With HISS+SOC, we obtain for AgHg2GaS4 in I-42m a theoretical band gap of 1.72 eV.

Calculations on Cu₂AlBSe₄ in I4̄ (-3% uniaxial strain along [001]) with r²SCAN yield an energy relative to the unstrained cell of 3.715 meV/atom and a uniaxial stress, positive in tension of -1.988 GPa.

Calculations on Co2NiAl3 in P4/mmm (on the lattice of Co2PtAl3) with r²SCAN yield a density of states within about 0.2 eV of the Fermi level of 0.326 states/eV per atom.

Calculations on Ba₃PbTa₂O₉ in P3̄m1 with r²SCAN+rVV10 (remark: doubtful: it includes the strain energy of another functional's geometry) yield an energy of formation of -3.06 eV/atom.

Calculations on CdLaAg₂ in R3̄m with HSE06 yield an energy of formation of -0.30 eV/atom.

Calculations on GdCo₂IrPt₂ in Imma with r²SCAN (remark: doubtful) yield a volume of 16.6 Å³/atom.

Calculations on IrRhZnGa in F4̄3m (-1.5% biaxial strain in the (110) plane) with GGA-PBEsol (remark: without LO-TO splitting) yield a top optical phonon of 244 cm-1.

Calculations on Li₃BrICl in Cc with r²SCANh yield a theoretical band gap of 5.65 eV.

With rVV10, we obtain for Ti₂SnPtSe₈ in P2/m a volume of 23.8 Å³/atom.

Calculations on LaPt₂Si in R3̄m with r²SCAN+SOC yield a density of states within about 0.2 eV of the Fermi level of 0.418 states/eV per atom and a mean Fermi velocity of 5.938 10⁵ m/s.

Calculations on Ta3Pt in Pm-3n with HSE06 yield a lowest optical phonon at the zone centre (negative if imaginary) of 52.10 cm⁻¹.

Calculations on NaHSe in Amm2 with PBE0 yield a theoretical band gap of 3.56 eV.

Calculations on La₄Cu₃Zn in P4/mmm (at 8 GPa) with HSE06 yield a density of states within about 0.2 eV of the Fermi level of 0.807 states/eV per atom.

Calculations on Ta₃Mo₄ in R3m with HSE06 yield a theoretical band gap of 0.00 eV.

With PET-OMat-S (machine-learned potential), we obtain for CeAu2Si2 in I4/mmm a volume of 19.4 Å³/atom. In experiments on CeAu2Si2 (I4/mmm), the volume is 18.89 Å³/atom (diffraction).

With HSE06, we obtain for LaMgNi₂Ga₂ in P3̄m1 an energy of formation of -0.51 eV/atom.